MgCu2F12 [P-4m2] was studied in rev-vdW-DF2, where its volume equals 13 A^3/atom.

Within DFT-PBEsol, sodium trichlorostannate (NaSnCl3) [Pm] is found to have a volume of 32 A^3/atom.

Mn5Ta [P-62m] was studied in DFT-PBEsol, where its volume equals 12 A^3/atom.

TaMo15 [Pm-3m] was studied in SevenNet-0 (machine-learned potential), where its volume equals 16 A^3/atom.

Within DFT-r2SCAN, Ba3SrRh2O9 [P-3m1] (at 3 GPa) is found to have a volume of 15 A^3/atom.

IrRu7 [Fm-3m] was studied in DFT-r2SCAN, where its volume equals 14 A^3/atom.

AgZnAlSe3 [Cm] (Cm-ordered, unlike-pair fraction 57%) was studied in DFT-HSE06, where its volume equals 24 A^3/atom.

Within vdW-DF-cx, aluminium niobate (AlNbO4) [P21212] is found to have a volume of 10 A^3/atom.

Within PET-OMat-S (machine-learned potential), Zn8SSe7 [P3m1] is found to have a volume of 23 A^3/atom.

Au4Ga3Bi3 [P3m1] (biaxially strained by +1% in the (0001) plane) was studied in DFT-r2SCAN, where its volume equals 24 A^3/atom.

HfCrN [P4/nmm] (+2% uniaxial strain along [001]) was studied in DFT-r2SCAN, where its volume equals 12 A^3/atom.

IrPtSi2 [Pmc21] was studied in SevenNet-l3i5 (machine-learned potential), where its volume equals 15 A^3/atom.

Au5In [P2/m] was studied in DFT-HSE06, where its volume equals 18 A^3/atom.

Mg3Pd4Al [I4/mmm] was studied in SG4, where its volume equals 15 A^3/atom.

Mg2La2Sb2As [I4/mmm] was studied in DFT-HSE06, where its volume equals 29 A^3/atom.

C18H14O2S2 [P-1] (at 2 GPa) was studied in HSE06+D3(BJ), where its volume equals 9 A^3/atom. As measured, C18H14O2S2 (P-1) at ambient pressure has a volume of 10.94 Å³/atom (293 K, diffraction).

CaHfNb2O8 [I-4m2] was studied in DFT-HSE06, where its volume equals 14 A^3/atom.

C4H8Cl2N8Zn [P21/c] (at 1.5 GPa) was studied in PET-OMat-S+D3(BJ) (machine-learned potential), where its volume equals 11 A^3/atom. In the lab, C4H8Cl2N8Zn (P21/c) at ambient pressure shows a volume of 12.12 Å³/atom (293 K, diffraction).

Within DFT (LDA), SrNiCuAu [Pm] (biaxially strained by -0.5% in the (100) plane) is found to have a volume of 20 A^3/atom.

WMoRuCo5 [C2] was studied in PET-OMat-S (machine-learned potential), where its volume equals 12 A^3/atom.

Within DFT-r2SCAN, Ba2CoPO6 [Fm-3m] (spins alternating (111) planes) is found to have a volume of 12 A^3/atom.

TiNi5 [C2/m] was studied in DFT-r2SCAN, where its volume equals 11 A^3/atom.

Mo2Co2Al [Immm] was studied in vdW-DF3-opt1, where its volume equals 13 A^3/atom.

Within DFT-r2SCAN, lanthanum zirconium oxide (La2Zr2O7) [Fd-3m] (biaxially strained by -1.2% in the (111) plane) is found to have a volume of 14 A^3/atom. In the lab, unstrained La2Zr2O7 (Fd-3m) shows a volume of 14.35 Å³/atom (diffraction).

FeTi2Te4 [C2/m] was studied in HSEsol+SOC, where its volume equals 21 A^3/atom.

Ge3Si4C3 [Cm] (biaxially strained by +1% in the (100) plane) was studied in DFT-r2SCAN, where its volume equals 14 A^3/atom.

K2TaNbO6 [Cm] was studied in DFT-r2SCAN, where its volume equals 13 A^3/atom.

Within PET-OMAD-S+D3(BJ) (machine-learned potential), wurtzite gallium(III) phosphide [P63mc] is found to have a volume of 20 A^3/atom. Experimentally, GaP (F-43m) has a volume of 20.24 Å³/atom (diffraction).

Within GFN1-xTB (tight binding), Al6NP4As [P3m1] (at 4 GPa) is found to have a volume of 19 A^3/atom.

Within DFT-PBEsol, Ti3Si [Fm-3m] is found to have a volume of 15 A^3/atom.

Within DFT-PBEsol, RbCoO2 [P63/mmc] is found to have a volume of 12 A^3/atom.

Within DFT-r2SCAN, Lu4Co2Sn5 [C2/m] is found to have a volume of 22 A^3/atom.